Formula; Symmetry; System; Theory; Result; experimental value
MgCaTe₂; R3̄m; -; DFT (r2SCAN); heat of formation -1.44 eV atom⁻¹; -
Ga₃Ir₂La; Cmcm; -; r2SCAN, from the elastic constants; "polycrystalline longitudinal sound velocity 4.24 km/s; polycrystalline transverse sound velocity 2.08 km/s; elastic Debye temperature 260 K"; -
chalcopyrite CuInS2; I-42d; -; DFT (r2SCAN); heat of formation -0.64 eV atom⁻¹; formation enthalpy -222 kJ/mol (give or take 0.034, from 902 to 1,110 K, by Knudsen-cell mass spectrometry)
Fe₄MnTi; F4̄3m; (100) slab; DFT (r2SCAN); E_surf 2.37 J/m2; -
SnSr₃S₄; Pmmm; -; hybrid DFT (HSE06); calculated lowest direct bandgap 2.23 eV; -
CaPdSn2; Cmcm; -; DFT (r2SCAN); heat of formation -0.69 eV atom⁻¹; -
Ga₂SeS; P3̄m1; -; r2SCAN+rVV10; volume 23.1 Å3/atom; -
AsS₅Br; P1; -; AMSET (on r2SCAN's bands); "electron drift mobility in the PV cell 10.9 cm2/V·s; hole drift mobility in the PV cell 10.4 cm2/V·s"; -
Ag₃YP₂S₈; C2/c; -; hybrid DFT (HSE06); calculated electronic band gap 3.04 eV; -
samarium manganite (SmMnO₃); Pnma; -; DFT (r2SCAN); volume 11.7 Å3/atom; volume 11.66 Å³/atom (296 K, diffraction)
Pt₂MgSi₂; P4/nmm; (111) slab; DFT (r2SCAN); WF 4.61 eV; -
Mn₂PrSi₂; I4/mmm; (001) slab; DFT (r2SCAN); E_surf 1.56 J/m2; -
AlGa₄Co; I4/mcm; (100) slab, NSP calculation; DFT (r2SCAN); WF 4.32 eV; -
AlLi₅H₈; Cmmm; -; hybrid DFT (HSE06); calculated electronic band gap 4.94 eV; -
BaBe₂P₂O₈; P3̄m1; -; DFT (r2SCAN); "density 3.48 g cm⁻³; decomposition energy (negative if stable) -57 meV per atom; atomisation energy per atom 5.94 eV atom⁻¹"; BaBe2P2O8 (minjiangite, P6/mmm): density 3.507 g/cm³ (single crystal, X-ray density)
PtTb₂Ge₃; P6/mmm; (202̄1) slab; DFT (r2SCAN); WF 3.83 eV; -